Simulation summary

| Compound | Space group | Case | Method | Remark | Result | observed |
|---|---|---|---|---|---|---|
| ZnGa2GeN4 | Pmc21 | - | DFT (r2SCAN) | - | density 6.10 g/cm³; energy above competing phases 2 meV/atom; cohesive energy 4.27 eV/atom | - |
| CsRbZnPb | Pnma | - | hybrid DFT (HSE06) | - | net moment 0.00 μB/atom | - |
| AgSbTe4 | Cmcm | - | rev-vdW-DF2 | - | density 6.95 g/cm³; energy above competing phases 70 meV/atom; states at Fermi level 0.58 per eV per atom | - |
| AlBN2 | I-42d | temperature: 300, grain: 20 | Boltzmann equation in r2SCAN | - | mean lattice thermal conductivity at 300 K by the Boltzmann equation in r2SCAN 113.20 W/(m K); lattice thermal conductivity in its worst direction at 300 K by the Boltzmann equation in r2SCAN 99.38 W/(m K); ratio of the best direction's lattice thermal conductivity to the worst's at 300 K by the Boltzmann equation in r2SCAN 1.21; mean width of the phonons, as a share of their frequency, at 300 K by the Boltzmann equation in r2SCAN 0.20 %; share of the lattice thermal conductivity that is tunnelling between modes at 300 K by the Boltzmann equation in r2SCAN 0.00 %; mean lattice thermal conductivity in r2SCAN at 300 K in grains of 20 nm 20.2 W/(m K) | - |
| RbSr10SnSb9 | Cc | - | hybrid DFT (HSE06) | - | calculated least direct gap 1.18 eV | - |
| L21 DyCu2In | - | compare: mixture | DFT (LDA) | 4f levels left out | volume in LDA 16.67 Å³ per atom; formation energy in LDA -0.369 eV per atom | volume = 17.91 Å³/atom (diffraction) |
| La4Sb3 | I4/mmm | - | DFT (PBEsol) | - | energy of formation -1.11 eV/atom | La4Sb3 (I-43d): formation enthalpy = -832.1 kJ/mol (300 K, direct-reaction isoperibol calorimetry) |
| CuIrO2 | R-3m | - | r2SCAN+U | - | volume 12.3 Å³/atom | - |
| ordered In0.5Ga0.5Se | P-6m2 | (10-13) facet | r2SCAN+rVV10 | - | surface energy 0.62 J/m2 | - |
| NaSbSe2 | C2/c | (1 1 0) facet | DFT (r2SCAN) | - | ionization energy 4.34 eV | - |
| TaOBr3 | C2/m | - | a fit to the RPA's screening (on r2SCAN's bands) | - | inverse range of the screening 1.18 Å⁻¹ | - |
| Zr4C3Cl2 | P-3m1 | - | DFT (r2SCAN) | - | volume 16.3 Å³/atom | - |
| Mg3P2 | Pn-3m | - | DFT (r2SCAN) | - | electronic permittivity by r2SCAN 6.95 | - |
| InGa5N6 | P-4m2 | - | hybrid DFT (HSE06) | - | calculated band gap 2.26 eV | - |
| Ni2CrWO8 | Pmmn | (1 0 1) facet | DFT (r2SCAN) | - | ionization energy 7.20 eV | - |
| Tl2Pt3Sb2O12 | C2/m | - | r2SCAN+rVV10 | - | density 7.73 g/cm³; energy above competing phases 81 meV/atom; cohesive energy 4.32 eV/atom | - |